Simulation summary

MoN2W (No. 25), uniaxial strain ∥ [010]: -0.75% / SevenNet-l3i5 (machine-learned potential) (remark: without LO-TO splitting) / maximum zone-center phonon frequency (no LO-TO splitting) 528 cm^-1
HfO5W (No. 51) / WC (remark: without LO-TO splitting) / maximum zone-center phonon frequency (no LO-TO splitting) 962 cm^-1
Ga2Ni3Sn2 (No. 8) / MACE-MPA-0 (machine-learned potential) (remark: without LO-TO splitting) / maximum zone-center phonon frequency (no LO-TO splitting) 236 cm^-1
hcp aluminium (No. 194), (0001) biaxial strain, ε = -0.8% / MEAM (force field) (remark: without LO-TO splitting) / maximum zone-center phonon frequency (no LO-TO splitting) 294 cm^-1
GeSi (No. 156), uniaxial strain ∥ [11-20]: +3.6% / Tersoff (force field) (remark: without LO-TO splitting) / maximum zone-center phonon frequency (no LO-TO splitting) 497 cm^-1 [lab value: Si0.5Ge0.5 (diamond-type random alloy, Fd-3m): highest zone-centre phonon 490 cm⁻¹ (film, 300 K, Raman scattering)]
Cu2MgO4Ti (No. 187) / rigid-ion Morse (force field) (remark: without LO-TO splitting) / maximum zone-center phonon frequency (no LO-TO splitting) 844 cm^-1
In2GeSiO7 (Cm) / DFT (PBEsol) (remark: without LO-TO splitting) / maximum zone-center phonon frequency (no LO-TO splitting) 1055 cm^-1
zinc blende mercuric sulfide / LAK (remark: without LO-TO splitting) / maximum zone-center phonon frequency (no LO-TO splitting) 135 cm^-1 [lab value: HgS (F-43m): highest zone-centre phonon 177 cm⁻¹ (film, optical spectra)]
thallous iodide, freestanding sheet, under an in-plane biaxial strain of +0.5% / DFT (LDA) (remark: without LO-TO splitting) / maximum zone-center phonon frequency (no LO-TO splitting) 94 cm^-1
MgGe3O7 (C2) / rigid-ion Morse (force field) (remark: without LO-TO splitting) / maximum zone-center phonon frequency (no LO-TO splitting) 959 cm^-1
B12PbSi (No. 123) / PET-MAD-S 1.6 (machine-learned potential) (remark: without LO-TO splitting) / maximum zone-center phonon frequency (no LO-TO splitting) 1312 cm^-1
Li4Ti2PbSiO10 (P-4m2) / SevenNet-l3i5 (machine-learned potential) (remark: without LO-TO splitting) / maximum zone-center phonon frequency (no LO-TO splitting) 855 cm^-1
GePb2Si5 (No. 8), with the lattice vectors of Sn2GeSi5 / PET-MAD-S 1.6 (machine-learned potential) (remark: without LO-TO splitting) / maximum zone-center phonon frequency (no LO-TO splitting) 470 cm^-1
Ba2ZrPbO6 (P4/mmm) / SevenNet-0 (machine-learned potential) (remark: without LO-TO splitting) / maximum zone-center phonon frequency (no LO-TO splitting) 643 cm^-1
D019 GaTi3, (0001) biaxial strain, ε = +1.5% / DFT (PBE) (remark: without LO-TO splitting) / maximum zone-center phonon frequency (no LO-TO splitting) 264 cm^-1
C3Mo2W (No. 187), under an applied pressure of 3 GPa / DFT (r2SCAN) (remark: without LO-TO splitting) / maximum zone-center phonon frequency (no LO-TO splitting) 725 cm^-1
1T-tin(IV) selenide, (0001) biaxial strain, ε = -2% / PBE+D3(BJ) (remark: without LO-TO splitting) / maximum zone-center phonon frequency (no LO-TO splitting) 252 cm^-1
löllingite-type ruthenium diarsenide, under an applied pressure of 8 GPa / DFT (PBEsol) (remark: without LO-TO splitting) / maximum zone-center phonon frequency (no LO-TO splitting) 324 cm^-1
GaRu3 (No. 225) / PET-OMat-S (machine-learned potential) (remark: without LO-TO splitting) / maximum zone-center phonon frequency (no LO-TO splitting) 199 cm^-1
titania (No. 180) / r2SCAN+D3(BJ) (remark: without LO-TO splitting) / maximum zone-center phonon frequency (no LO-TO splitting) 996 cm^-1 [lab value: TiO2 (P42/mnm): highest zone-centre phonon 828 cm⁻¹ (300 K, polarised Raman)]
BiGaIn2O6 (No. 146) / DFT (PBE) (remark: without LO-TO splitting) / maximum zone-center phonon frequency (no LO-TO splitting) 559 cm^-1
CoRu2Ta (No. 123) / DFT (PBE) (remark: without LO-TO splitting) / maximum zone-center phonon frequency (no LO-TO splitting) 211 cm^-1
BST 50/50 (No. 99), uniaxial strain ∥ [100]: +2.4%, transverse dimensions constant / rigid-ion Morse (force field) (remark: without LO-TO splitting) / maximum zone-center phonon frequency (no LO-TO splitting) 686 cm^-1
AlAsBN (No. 160), (10-10) biaxial strain, ε = -1.5% / DFT (PBEsol) (remark: without LO-TO splitting) / maximum zone-center phonon frequency (no LO-TO splitting) 887 cm^-1
Al2Ru (No. 225) / DFT (PBEsol) (remark: without LO-TO splitting) / maximum zone-center phonon frequency (no LO-TO splitting) 326 cm^-1
InN5Sc2Y2 (No. 160) / PET-OMAD-S (machine-learned potential) (remark: without LO-TO splitting) / maximum zone-center phonon frequency (no LO-TO splitting) 604 cm^-1
Al2NP (No. 160), uniaxial strain ∥ [1-100]: +0.5% / DFT (r2SCAN) (remark: without LO-TO splitting) / maximum zone-center phonon frequency (no LO-TO splitting) 662 cm^-1
AlInMgO4 (No. 160) / DFT (PBE) (remark: without LO-TO splitting) / maximum zone-center phonon frequency (no LO-TO splitting) 686 cm^-1
α-germanium monotelluride, (11-20) biaxial strain, ε = +1.6% / DFT (LDA) (remark: without LO-TO splitting) / maximum zone-center phonon frequency (no LO-TO splitting) 143 cm^-1 [lab value: unstrained GeTe (rhombohedral, R3m): highest zone-centre phonon 140 cm⁻¹ (A1 mode, Raman)]
lithium chromium titanium oxide (No. 74) / rigid-ion Morse (force field) (remark: without LO-TO splitting) / maximum zone-center phonon frequency (no LO-TO splitting) 841 cm^-1 [lab value: LiCrTiO4 (alloy, Fd-3m): highest zone-centre phonon 665 cm⁻¹ (Raman)]
Hg2SeTe (No. 115) / Stillinger-Weber (force field) (remark: without LO-TO splitting) / maximum zone-center phonon frequency (no LO-TO splitting) 205 cm^-1
FeISb (No. 31) / DFT (r2SCAN) (remark: without LO-TO splitting) / maximum zone-center phonon frequency (no LO-TO splitting) 256 cm^-1